- NbWRu2Co2 (Imm2): SevenNet-0 (machine-learned potential) (remark: without LO-TO splitting) highest Γ-point phonon frequency 267 cm^-1
- Sn4GaS8 (F-43m): GGA-PBEsol (remark: without LO-TO splitting) highest Γ-point phonon frequency 310 cm^-1
- TlNaCdS2 (P2/c): GGA-PBEsol (remark: without LO-TO splitting) highest Γ-point phonon frequency 304 cm^-1
- MgZr3C2 (P63/mmc): PET-OMat-S (machine-learned potential) (remark: without LO-TO splitting) highest Γ-point phonon frequency 567 cm^-1
- carbon disulphide (CS2) (P42/mnm), under an applied pressure of 2 GPa: r2SCAN+rVV10 (remark: without LO-TO splitting) highest Γ-point phonon frequency 1537 cm^-1 [experiment: CS2 (Cmce) at ambient pressure: highest zone-centre phonon 1530 cm⁻¹ (ATR infrared)]
- C26H26S2 (P-1), under an applied pressure of 2 GPa: rVV10 (remark: doubtful: the cell isn't fully relaxed; without LO-TO splitting) highest Γ-point phonon frequency 3149 cm^-1
- LaY4 (Cmmm): GGA-PBEsol (remark: without LO-TO splitting) highest Γ-point phonon frequency 166 cm^-1
- Zr2TaMn3 (P4/mmm): MACE-MPA-0 (machine-learned potential) (remark: without LO-TO splitting) highest Γ-point phonon frequency 215 cm^-1
- Zn2Sn2Se3Te (P4mm): PET-OMAD-S (machine-learned potential) (remark: without LO-TO splitting) highest Γ-point phonon frequency 170 cm^-1
- Zn3STe2 (P3m1): PET-OMAD-S (machine-learned potential) (remark: without LO-TO splitting) highest Γ-point phonon frequency 314 cm^-1
- La3Ni2N6 (I4/mmm): PET-OMat-S (machine-learned potential) (remark: without LO-TO splitting) highest Γ-point phonon frequency 586 cm^-1
- Cu2Ga2Sn (P-3m1): GGA-PBEsol (remark: without LO-TO splitting) highest Γ-point phonon frequency 176 cm^-1
- ZnZrO3 (Pnma): rigid-ion Morse (force field) (remark: without LO-TO splitting) highest Γ-point phonon frequency 853 cm^-1
- ScCrIr6 (P4/mmm): GGA-PBEsol (remark: without LO-TO splitting) highest Γ-point phonon frequency 293 cm^-1
- Li3AuF6 (R3): SevenNet-0 (machine-learned potential) (remark: without LO-TO splitting) highest Γ-point phonon frequency 410 cm^-1
- Rb2MgIBr3 (Immm): GGA-PBEsol (remark: without LO-TO splitting) highest Γ-point phonon frequency 224 cm^-1
- NbMo (C2/m): HSE06 hybrid DFT (remark: without LO-TO splitting) highest Γ-point phonon frequency 255 cm^-1
- YAgO2 (R-3m): SevenNet-l3i5 (machine-learned potential) (remark: without LO-TO splitting) highest Γ-point phonon frequency 569 cm^-1
- BeCo2Si (P4/mmm): DFT-LDA (remark: without LO-TO splitting) highest Γ-point phonon frequency 527 cm^-1
- HfVCSi (R3m): SevenNet-l3i5 (machine-learned potential) (remark: without LO-TO splitting) highest Γ-point phonon frequency 621 cm^-1
- L12 YPt3 (Pm-3m): PET-OMAD-S (machine-learned potential) (remark: without LO-TO splitting) highest Γ-point phonon frequency 200 cm^-1
- Co2NiCu4 (P1): MACE-MPA-0 (machine-learned potential) (remark: without LO-TO splitting) highest Γ-point phonon frequency 231 cm^-1
- C34H28N4 (C2/m), under an applied pressure of 6 GPa: MACE-MPA-0+D3(BJ) (machine-learned potential) (remark: without LO-TO splitting) highest Γ-point phonon frequency 3236 cm^-1
- FeGaI6 (Cm): MACE-MPA-0+D3(BJ) (machine-learned potential) (remark: without LO-TO splitting) highest Γ-point phonon frequency 260 cm^-1
- CdCoOS (P4/nmm): CHGNet 0.3.0 (machine-learned potential) (remark: without LO-TO splitting) highest Γ-point phonon frequency 366 cm^-1
- Zr2GaB (R-3m): HSE06 hybrid DFT (remark: without LO-TO splitting) highest Γ-point phonon frequency 507 cm^-1
- GeBi2S2Te2 (Imm2): PET-OMAD-S (machine-learned potential) (remark: without LO-TO splitting) highest Γ-point phonon frequency 295 cm^-1
- Zr2Co2Au (Immm): EAM (force field) (remark: doubtful: it relaxed to a cell whose proportions differ from the given one's by over 8%; without LO-TO splitting) highest Γ-point phonon frequency 283 cm^-1
- Cd3Hg2Te5 (Imm2): Stillinger-Weber (force field) (remark: without LO-TO splitting) highest Γ-point phonon frequency 200 cm^-1
- C12H12S4 (P21/c), under an applied pressure of 0.5 GPa: r2SCAN+D3(BJ) (remark: without LO-TO splitting) highest Γ-point phonon frequency 3119 cm^-1
- IrPtCu3Al5 (P4mm): MACE-MPA-0 (machine-learned potential) (remark: without LO-TO splitting) highest Γ-point phonon frequency 347 cm^-1
- LiNbIrTl (F-43m): PET-OMAD-S (machine-learned potential) (remark: without LO-TO splitting) highest Γ-point phonon frequency 372 cm^-1